Formula, Space group, Case, Theory, Remark, Result, lab value
Fe9Co7, Pm-3m, (110) surface, r²SCAN, -, E_ads(O) from r2SCAN -1.08 eV; E_ads(N) from r2SCAN -0.84 eV; r2SCAN adsorption energy of N relative to that of O 0.236 eV, -
(001) tetragonal BaRu2Sb2 surface, "I4/mmm, tetragonal", -, "RPA, on RPBE's structures", -, adsorption energy ΔE_ads of H at the random-phase approximation (RPA) level 0.14 eV, -
monoclinic InAsTe3, "P21/c, monoclinic", -, r²SCAN, -, magnetic moment per atom 0.00 Bohr magnetons per atom, -
orthorhombic Na2BeSe2, "Ibam, orthorhombic", -, HSE06, -, calculated direct band gap 3.99 eV; calculated band gap with SOC 3.86 eV, -
orthorhombic CaTiO3, "Pnma, orthorhombic", As interstitial defect (As_i), "r2SCAN, against HSE06's band edges", -, donor depth below Ec 0.15 eV; acceptor level above the VBM 3.78 eV; depth of the defect's deepest level from the nearer band edge 1.80 eV, -
Mn5Sn3, P63/mcm, -, r²SCAN, -, mass density 7.21 g/cm^3; energy relative to competing phases 90 meV per atom; cohesive energy (E_coh) 3.21 eV per atom; DOS at EF 0.44 per eV per atom, -
orthorhombic BaRh3Ge2, "Imma, orthorhombic", -, PBEsol, -, mass density 9.22 g/cm^3; energy relative to competing phases -53 meV per atom; DOS at EF 0.32 per eV per atom, -
orthorhombic ZrTi2N3, "Immm, orthorhombic", -, r²SCAN, -, elastic shear modulus 173 GPa; E-modulus 429 GPa, -
wurtzite-derived Zn2PN3, -, -, G0W0@r2SCAN (with r2SCAN's spin-orbit coupling added), -, "calculated direct bandgap Eg,dir (G0W0 with SOC) 5.28 eV; calculated difference between the direct and fundamental band gaps (G0W0+SOC) 0.81 eV", -
Bi6TeO12, R-3, -, r2SCANh, -, magnetic moment per atom 0.00 Bohr magnetons per atom, -
tetragonal CsNa6Au2, "P4/mmm, tetragonal", -, r2SCAN+rVV10, -, elongation of the crystal's equilibrium form 1; Wulff shape flatness 1.109; Wulff area fraction of the main facet family 35 %; mean specific surface energy of the Wulff polyhedron 0.32 J m-2; formation energy at a particle size of 5 nm -0.039 eV per atom; equilibrium crystal shape (ECS) sphericity Ψ 0.96, -
cubic Sc2GeSe4, "Fd-3m, cubic", -, "the study of doping limits (r2SCAN+rVV10, against HSE06's band edges)", -, "lowest Fermi level attainable by p-type doping, referenced to the VBM -0.35 eV", -
GdAl3, Pm-3m, -, r²SCAN, -, mean formation energy of a set of vacancies 1.52 eV, -
tetragonal MnCoAl2, "P4/mmm, tetragonal", -, r²SCAN, -, maximum local magnetic moment 2.90 Bohr magnetons; magnetic polarization J 0.60 T; Fermi-level spin polarization magnitude 10 %; energy gain of the FM state over the most stable alternative spin configuration 58 meV per magnetic atom, -
UNi4Pt, F-43m, -, r²SCAN, -, K0 202 GPa, -
triclinic Te3SeO8, "P-1, triclinic", -, r2SCAN+D4, -, V/N 14.7 Å3/atom, volume 14.64 Å³/atom (diffraction)
chalcopyrite MgSnAs2, I-42d, "bands: hse06, direction: fastest, kelvin: 300, field: 100, length: 50", ensemble Monte Carlo (on r2SCAN's valleys corrected by HSE06), -, average electron velocity over the first 50 nm at 100 kV/cm 4.30 10⁷ cm/s; electron drift mobility in the field direction from Monte Carlo simulation 3600 cm²/(V s), -
monoclinic RbCO2F, "P21/m, monoclinic", -, HSE06, -, calculated E_gap 7.00 eV, -
Y2BiO2, I4/mmm, (102) surface, r²SCAN, -, γ_surf 0.86 J m-2, -
orthorhombic Mg5Ga2, "Ibam, orthorhombic", -, r²SCAN, -, mass density 3.07 g/cm^3; energy relative to competing phases -10 meV per atom; cohesive energy (E_coh) 2.18 eV per atom; DOS at EF 0.35 per eV per atom, -
orthorhombic Tb2MgNi2Cd2, "Cmmm, orthorhombic", -, r²SCAN, 4f levels left out, calculated E_gap 0.00 eV, -
Ca2BiVO6, Cmc21, -, r2SCAN+rVV10, -, K0 78 GPa, -
(100) monoclinic Sc5HfN4 surface, "C2/m, monoclinic", -, r²SCAN, -, vacuum work function 2.59 eV, -
monoclinic C4N5S3, "P21/c, monoclinic", -, r2SCAN+rVV10, -, elastic shear modulus 12 GPa; E-modulus 30 GPa, -